First-principles data

crystal	space group	system	method	remark	result	measured
(001) TaW₂Mo₈ surface	C2/m, no. 12	slab thickness = 5.9 Å	HSE06	-	work function 3.78 eV	-
La₂IrIn₈	P4/mmm, no. 123	-	r2SCAN	-	lattice constant a 4.729 Å; lattice constant c 12.42 Å	a = 4.703, c = 12.36 Å (powder X-ray diffraction of In-flux-grown crystals)
LiLaAg₂P₂	-	(101̄0)-oriented film, approximately 15 Å thick, indexed in the ordered unit cell, with Cu on the outermost Ag sites	HSE06	-	theoretical smallest direct gap 0.875 eV	-
ordered Ca₃Sn₀.₇₅Si₀.₂₅O	P4/mmm, no. 123	-	PBEsol	doubtful: the cell and its end members may not have kept one structure	energy of mixing from Ca3SiO and Ca3SnO in the Pnma structure 2.840 meV/atom	-
BaAgF₅	P1̄, no. 2	-	HSE06	-	theoretical smallest direct gap 3.657 eV	-
(100) SrLa₅Au₆ surface	Cmmm, no. 65	slab thickness = 7.9 Å	r2SCAN+SOC	doubtful: it includes the strain energy of another functional's geometry	surface energy 0.78 J/m2	-
delafossite YCuO2	R-3m	Rh substituting for Cu, 1 in 7	r2SCAN+rVV10	doubtful	theoretical widest gap near the Fermi level 1.450 eV	undoped YCuO2 (phase not stated): optical gap 3.5 eV
thorium nitride iodide	P4/nmm, no. 129	-	RS-DDH	-	theoretical band gap 3.85 eV	-
CdSbO₂F	P2₁/m, no. 11	freestanding sheet, 1 ML	r2SCAN+D4	-	ionization energy 6.35 eV	-
LaSc₂Ga₂	I4/mmm, no. 139	-	r2SCAN	-	density of states within about 0.4 eV of the Fermi level 0.881 states/eV per atom	-
Au8In	C2/m	neutral C interstitial, 27-atom cell	PBEsol	-	density of states within about 0.4 eV of the Fermi level 0.299 states/eV per atom	-
UHg2	P6/mmm	(11-20) surface, 5.1 Å film	optB86b-vdW+SOC	doubtful: differences from other cells or methods may come from unequal k-meshes, smearings or other settings	density of states within about 0.2 eV of the Fermi level 2.212 states/eV per atom; largest spin moment on one atom 2.788 μB; largest orbital moment on one atom, in size 1.810 μB	-